With DFT (PBEsol), we obtain for Cu2O (Pn-3m) (+1.2% biaxial strain in the (111) plane) a computed band gap of 0.51 eV. In the lab, unstrained Cu2O (Pn-3m) shows a band gap of 2.0 eV (bulk).

Calculations on hexagonal Ta2W3CN4 (P-6m2) with r2SCAN meta-GGA yield an a-axis length of 2.919 Å, a c of 14.38 Å, a calculated density of 15.35 g cm⁻³, an average distance from each atom to its closest neighbor of 2.187 Å, a min. Ta–1NN distance of 2.213 Å and a longest Ta–neighbour distance in the first coordination sphere of 2.305 Å.

Calculations on trigonal Re3NbS5Se3 (P3m1) with r2SCAN+D3(BJ) yield a calculated density of 7.518 g cm⁻³, an average distance from each atom to its closest neighbor of 2.446 Å, an a-axis length of 3.327 Å, a c of 24.16 Å and a mean Re-site bond distance (CN = 6) of 2.430 Å.

Calculations on Rh5B4 (P63/mmc) with RPBE yield a density of electronic states g(E) within roughly 0.4 eV on either side of the Fermi level of 0.324 states/eV per atom.

With DFT (PBE), we obtain for hexagonal ZrN (P63/mmc) (remark: without LO-TO splitting) a top zone-centre optical mode of 617 cm⁻¹.

Calculations on orthorhombic ordered Ge0.25Si0.75 (Pmn21) (+3% (010) biaxial strain) with SevenNet-l3i5 (machine-learned potential) yield a min. optical phonon freq. at Γ (imag. as negative) of 110.0 cm⁻¹.

Calculations on Hf3ZrO8 (P1) with r2SCAN meta-GGA yield a conduction-band effective mass of 1.92 mₑ.

With r2SCAN meta-GGA, we obtain for a 2D sheet of ordered Mo0.5W0.5S2 an ionization potential of 6.03 eV.

Calculations on δ-HfN with DFT-LDA yield a bulk modulus K of 309 GPa. In the lab, HfN (Fm-3m) shows a bulk modulus of 306 GPa (rock salt).

Calculations on Mn2CoPd (P4/mmm) (-2% uniaxial strain along [001]) with DFT (PBEsol) yield a magnetic moment of 2.23 Bohr magnetons per atom.

With DFT-LDA, we obtain for ZrNiSi2 (Pmn21) (+1.5% uniaxial strain along [001]) a density of electronic states g(E) within roughly 0.2 eV on either side of the Fermi level of 0.317 states/eV per atom.

Calculations on trigonal CrWN2 (P-3m1) (-1% uniaxial deformation along [0001]) with revTPSS (remark: doubtful) yield a density of electronic states g(E) within roughly 0.2 eV on either side of the Fermi level of 0.641 states/eV per atom and an avg. Fermi velocity v_F of 4.523 10⁵ m/s.

With DFT (PBEsol), we obtain for trigonal ordered Ga0.5Sc0.5N (P3m1) a volume per atom of 12.8 Å3/atom.

Calculations on monoclinic ordered In0.5AlGa0.5Se3 (Cm) with SevenNet-0 (machine-learned potential) (remark: doubtful: it relaxed to a cell whose proportions differ from the given one's by over 8%) yield a volume per atom of 27.5 Å3/atom.

Calculations on trigonal Ta3GeSn2 (P3m1) with SCAN yield a density of electronic states g(E) within roughly 0.2 eV on either side of the Fermi level of 0.683 states/eV per atom.

Calculations on monoclinic Zr3PtSi4 (Pm) with SevenNet-0 (machine-learned potential) yield a formation energy per atom of -0.77 eV atom⁻¹.

Calculations on hexagonal ThAu2 (P6/mmm) with MACE-MPA-0 (machine-learned potential) yield a volume per atom of 23.0 Å3/atom. Measurements on it find a volume of 22.06 Å³/atom (diffraction).

With r2SCAN meta-GGA, we obtain for orthorhombic Co2C (Pnnm) ([001]–[010] shear strain: +4.5%) a density of electronic states g(E) within roughly 0.2 eV on either side of the Fermi level of 0.900 states/eV per atom, an E_strain of 6.096 meV atom⁻¹ and a tangential stress of 4.845 GPa.

Calculations on monoclinic ScAl3O6 (Cm) (+1.2% (100) biaxial strain) with r2SCAN meta-GGA yield a longest Al–neighbour distance in the first coordination sphere of 2.071 Å and a strain along the (100) plane normal of -1.234 %.

Calculations on Ba3In2O6 (I4/mmm) (-2.4% biaxial strain in the (100) plane, other dimensions held) with PBEsol0 yield a computed direct band gap of 3.546 eV.

With DFT (PBEsol), we obtain for Cd5Be2S7 (R3m) a calculated density of 4.411 g cm⁻³, an average distance from each atom to its closest neighbor of 2.337 Å, an a-axis length of 3.906 Å, a c of 68.77 Å and a mean Be-site bond distance (CN = 4) of 2.257 Å.

With DFT (PBE), we obtain for tetragonal Rb2PbCdBr6 (P4/mmm) (under 1.5 GPa pressure) a volume per atom of 36.5 Å3/atom.

Calculations on ZnCdC2O6 (R-3) with DFT (PBEsol) yield a min. optical phonon freq. at Γ (imag. as negative) of 119.4 cm⁻¹, a mean electronic dielectric constant ε_∞ of 3.448, a n_∞ (orientational average) of 1.857 and a birefringence Δn (n_e − n_o) of -0.255.

With PBE+D3, we obtain for CuAu-I ordered In0.5Ga0.5As a volume per atom of 26.0 Å3/atom.